DFT results

According to r²SCAN+U, LiV3O13P3 (P21/m, #11) has a V/N of 12 Å^3/atom. According to r²SCAN, the yttrium zinc sulfide Y2ZnS (Cmcm, #63) has a V/N of 22 Å^3/atom. At the r²SCAN+rVV10 level, the barium lanthanum sulfide Ba5La3S8 (R-3m, #166) shows a V/N of 29 Å^3/atom. At the r²SCAN+U level, the magnesium zinc cobalt oxide Mg30ZnCoO32 (P4/mmm, #123) shows a V/N of 9 Å^3/atom. At the r²SCAN level, the magnesium titanium tantalum nitride Mg3Ti2TaN6 (C2/m, #12) shows a V/N of 10 Å^3/atom. According to r²SCAN+U, the cesium potassium neptunium chloride CsK2NpCl6 (P21/c, #14) has a V/N of 36 Å^3/atom. According to r²SCAN+rVV10, HgGaAlSe2S2 (C2) has a V/N of 24 Å^3/atom. According to r²SCAN, SrCa4Rh2 intermetallic (Ima2, #46) has a V/N of 31 Å^3/atom. According to r²SCAN, BaRhSn intermetallic (P21/c, #14) has a V/N of 29 Å^3/atom. At the r²SCAN+rVV10 level, AuBa4I2Br (P2/m, #10) shows a V/N of 40 Å^3/atom. At the r²SCAN level, the calcium nickel phosphide CaNiP2 (I-4m2, #119) shows a V/N of 17 Å^3/atom. At the r²SCAN level, FePt6Cu5 intermetallic (Immm, #71) shows a V/N of 14 Å^3/atom. According to r²SCAN+rVV10, the copper neptunium bromide Cu3NpBr8 (R-3m, #166) has a V/N of 26 Å^3/atom. At the r²SCAN level, La2Mg4PtCu intermetallic (Amm2, #38) shows a V/N of 23 Å^3/atom. According to r²SCAN+rVV10, the rubidium cerium bismuth telluride Rb3Ce2BiTe6 (C2/m, #12) has a V/N of 39 Å^3/atom. According to r²SCAN+rVV10, the cesium potassium calcium chloride CsKCaCl4 (I4mm, #107) has a V/N of 33 Å^3/atom. According to r²SCAN, the protactinium plutonium oxide PaPu2O8 (P1, #1) has a V/N of 16 Å^3/atom. At the r²SCAN level, Cd2(BO3)(OH)·H2O (P1) shows a V/N of 11 Å^3/atom. At the r²SCAN level, Fr2In3 intermetallic (I4/mmm, #139) shows a V/N of 42 Å^3/atom. At the r²SCAN level, NbV (Pm-3m) shows a V/N of 16 Å^3/atom. At the r²SCAN level, Y4SiCSb (Cmcm, #63) shows a V/N of 25 Å^3/atom. At the r²SCAN+U level, the lithium molybdenum chloride LiMo6Cl13 (P-1, #2) shows a V/N of 27 Å^3/atom. According to r²SCAN+rVV10, the rubidium cerium copper telluride Rb2CeCu3Te5 (C2/m, #12) has a V/N of 30 Å^3/atom. According to r²SCAN+U, BaMnV2O8 (P-3) has a V/N of 14 Å^3/atom. According to r²SCAN, the zirconium iridium silicide ZrIr2Si2 (I4/mmm, #139) has a V/N of 15 Å^3/atom. According to r²SCAN, Pb3Pd2RhCe2La (Amm2, #38) has a V/N of 24 Å^3/atom. According to r²SCAN, LaYAg2Sn2 intermetallic (P3m1, #156) has a V/N of 25 Å^3/atom. At the r²SCAN level, SrIr2In2 intermetallic (I4/mmm, #139) shows a V/N of 22 Å^3/atom. According to r²SCAN, the silver sulfide Ag2S (Cmcm, #63) has a V/N of 20 Å^3/atom. Measurements on Ag2S (P21/c) find a volume of 17.97 Å³/atom (diffraction). At the r²SCAN level, Sc4Rh2PdAg intermetallic (R-3m, #166) shows a V/N of 18 Å^3/atom. At the r²SCAN level, AgSeO4 (Pnma) shows a V/N of 15 Å^3/atom. At the r²SCAN level, the strontium platinum indium germanide Sr2Pt4InGe3 (P-4m2, #115) shows a V/N of 20 Å^3/atom.